First-principles data

Compound; Symmetry; Case; Functional; Remark; Result; experimental value
silicon-doped BAs with a dopant concentration of 10^17.4 cm⁻³, annealed at 600 °C after growth at 850 °C, an anion share of 0 and a hydrogen partial pressure of 10^−1 bar; -; -; VASP (PBEsol with hybrid band edges); -; "log₁₀ of the hole density in cm⁻³ 17.32; acceptor binding energy 0.0461 eV; log10 of the compensating charge density in cm⁻³ 12.28; μ − μ_sat -0.610 eV"; -
thiospinel CuPt2S4; -; (311) face; r²SCAN; -; E_surf 0.7 J/m^2; -
YBiCl6; R-3; -; HSE; -; theoretical minimum vertical gap between the valence and conduction bands 4.67 eV; -
Ba4Bi3; I-43d; -; GGA-PBE; -; E_form -0.9 eV/atom; -
Cu2O doped to 10^18 atoms/cm³ with lithium and to 10^20 atoms/cm³ with silver (grown at 688 °C, anion share 1); -; -; VASP (PBEsol with hybrid band edges); -; "acceptor binding energy 0.145 eV; μ − μ_sat -0.111 eV"; -
Zr2PbC MAX phase; -; -; r²SCAN+rVV10; -; average volume per atom 18 A^3/atom; -
YAcSe2; R-3m, #166; -; r²SCAN; -; E_form -2.1 eV/atom; -
ZnTe doped to 10^17.35 atoms/cm³ with lithium and to 10^20.7 atoms/cm³ with sulfur (grown at 770 °C, anion share 1); -; -; HSE (33% exact exchange) defect energies in mass action; -; "log₁₀ of the hole density in cm⁻³ 17.57; log10 of the compensating charge density in cm⁻³ 13.29; μ − μ_sat -0.118 eV"; -
CsRb2BN2; P4_2/mnm, #136; -; r²SCAN+rVV10; -; average volume per atom 23 A^3/atom; -
TiRe4OsN2; P-6m2, #187; -; r²SCAN; -; average volume per atom 12 A^3/atom; -
KAu3Sn3; Pmmn; (111) surface; r²SCAN; -; E_surf 0.5 J/m^2; -
KLaF4; P4/mmm, #123; element: F, temperature: 800, vacancies: 0; PET-MAD corrected by r²SCAN, by classical dynamics; an upper limit; "log₁₀ D*_F (800 K, perfect crystal, MD with DFT-corrected potential, value or upper limit) -7.22 cm²/s; log₁₀ of the 800 K F ionic conductivity σ (defect-free lattice, may be an upper limit) -2.11 log₁₀ of S/cm"; -
TlHf2ZrS6; P-62m, #189; -; r²SCAN; -; magnetization M 0.0 μ_B/atom; -
cubic CsSnCl3; Pm-3m, #221; -; r²SCAN+rVV10; -; average volume per atom 34 A^3/atom; volume 33.35 Å³/atom (diffraction)
ZnAu2I4; I4_1/a, #88; -; r²SCAN+rVV10; -; magnetization M 0.0 μ_B/atom; -
IrF3; C2/m, #12; -; HSE; -; theoretical minimum vertical gap between the valence and conduction bands 3.96 eV; -
ZnSe; P4/nmm, #129; -; r²SCAN+rVV10; -; magnetization M 0.0 μ_B/atom; -
CsAs4O6I; P6/mmm, #191; -; r²SCAN with spin-orbit coupling; -; valence-band-edge valley splitting calculated with r²SCAN 0.000 meV; -
SrSi2O5; Pmn2_1, #31; -; r²SCAN+rVV10; -; E_form -3.2 eV/atom; -
Mg2RuH6; Fm-3m; Li on Mg's site; the study of a defect (r²SCAN, against HSE06's band edges); -; defect formation energy (DFE) with EF at the center of the band gap, under defect-favoring growth conditions 1.11 eV; -
LuSeCl; Pmmn, #59; -; r²SCAN+rVV10; -; magnetization M 0.0 μ_B/atom; -
TaOF2; C2/m; -; HSE06+D3; -; average volume per atom 13 A^3/atom; -
Tl2O; R-3m; (0001) surface; band alignment in G0W0 (on r²SCAN's bands); -; "ionisation potential of the most stable crystal face from one-shot GW 5.19 eV; EA (G0W0) 4.22 eV"; -
20 µm of 2H-GaP, doped to 4e15 cm⁻³; -; -; VASP (PBE); -; "breakdown voltage 204 V; critical field Ec 0.511 MV/cm; field giving 10⁴ impact ionizations per electron per centimeter 0.543 MV/cm; electron drift velocity at the onset of breakdown 0.625 10⁷ cm/s"; -